Within DFT (r2SCAN), Cu3NbSeTe3 (R3m) is found to have a static dielectric constant of 8.8.
Within DFT-PBEsol, CaIrO3-type MgGeO3 is found to have a static dielectric constant of 20.7. Measurements on MgGeO3 (Pbca) find a static permittivity of 6.8 (polycrystal, microwave dielectric measurement).
Within DFT (r2SCAN), LaBrI2 (P21/m) is found to have a static dielectric constant of 10.3.
HgCdS2 (Pmc2_1, #26) was studied in SOGGA11 (remark: doubtful), where its static dielectric constant equals 13.4.
Within DFT (r2SCAN), Na2BeSiSe4 (I-4, #82) is found to have a static dielectric constant of 9.1.
Within DFT (r2SCAN), LiLu2NbO6 (R3) is found to have a static dielectric constant of 16.0.
NaLiCuPS4 (I-4) (+1.6% biaxial strain in the (001) plane, other dimensions held) was studied in DFT-PBEsol, where its static dielectric constant equals 9.8.
ScYRb2Se4 (P2/m, #10) (+2.4% uniaxial strain along [001]) was studied in DFT-PBEsol, where its static dielectric constant equals 14.8.
Within DFT-PBEsol, ScYNa2S4 (P2/m, #10) is found to have a static dielectric constant of 15.2.
Within DFT (r2SCAN), Be4Se3O (P-43m, #215) is found to have a static dielectric constant of 9.9.
Within DFT (r2SCAN), Tl2YLaTe3S (Pm, #6) is found to have a static dielectric constant of 20.2.
MgZn2Al2O6 (R3m) was studied in DFT-PBEsol, where its static dielectric constant equals 10.1.
Sr2ZrSnO6 (C2/m) was studied in r²SCAN+D3(BJ)-ATM, where its static dielectric constant equals 22.0.
SnBe2SiP4 (I-4, #82) (+3% biaxial strain in the (001) plane, other dimensions held) was studied in DFT (r2SCAN), where its static dielectric constant equals 11.2.
Within DFT-PBEsol, BaTiP2S8 (P-3) (+1.5% biaxial strain in the (0001) plane) (remark: doubtful) is found to have a static dielectric constant of 29.5.
MgK2GeSeS3 (Cm, #8) was studied in DFT (r2SCAN), where its static dielectric constant equals 7.6.
Within DFT-PBEsol, NbHfLuO6 (P-31c, #163) is found to have a static dielectric constant of 30.5.
Within DFT-PBEsol, TiZrBa2N4 (P4mm, #99) (remark: doubtful) is found to have a static dielectric constant of 36.6.
Mg2SiO4 (P-3m1, #164) (+2.4% uniaxial strain along [1-100], other dimensions held) was studied in DFT (r2SCAN), where its static dielectric constant equals 8.4. In experiments on unstrained Mg2SiO4 (olivine, Pnma), the static permittivity is 6.
Mg4STe3 (Pmm2) was studied in DFT-PBEsol, where its static dielectric constant equals 8.0.
TaCsO3 (R-3, #148) was studied in DFT-PBEsol, where its static dielectric constant equals 9.9.
GaInZnSe4 (I-4, #82) was studied in DFT-PBEsol (remark: doubtful), where its static dielectric constant equals 11.6.
Within r²SCAN+D3(BJ), BiMg4SbN6 (Cm, #8) is found to have a static dielectric constant of 9.8.
Within DFT (r2SCAN), Al7P4Sb3 (R3, #146) is found to have a static dielectric constant of 10.8.
CoVGe (F-43m, #216) was studied in DFT-PBEsol (remark: doubtful), where its static dielectric constant equals 43.3.
MgNaRbO2 (C2/c, #15) (at 10 GPa) was studied in DFT (r2SCAN), where its static dielectric constant equals 8.1.
Li3AsSe3S (Cm, #8) was studied in DFT-PBEsol, where its static dielectric constant equals 8.8.
Within DFT-PBEsol, Ba4P2IBr (P2/m) (remark: doubtful) is found to have a static dielectric constant of 15.1.
Within r²SCAN+D3(BJ)-ATM, post-perovskite SnCaO3 (+2% uniaxial strain along [100], other dimensions held) is found to have a static dielectric constant of 12.9. In experiments on unstrained SnCaO3 (perovskite, Pnma), the static permittivity is 14 (ceramic, 293 K, at 1 MHz).
NiAs-type MgTe was studied in r²SCAN+D3(BJ)-ATM, where its static dielectric constant equals 17.4. Experimentally, MgTe (β, wurtzite, P63mc) has a static permittivity of 6.1.
LiHgBiF6 (P3) was studied in DFT-PBEsol (remark: doubtful: two programs disagree under PBEsol), where its static dielectric constant equals 29.1.
TlRbSe (R3m, #160) was studied in DFT-PBEsol, where its static dielectric constant equals 9.8.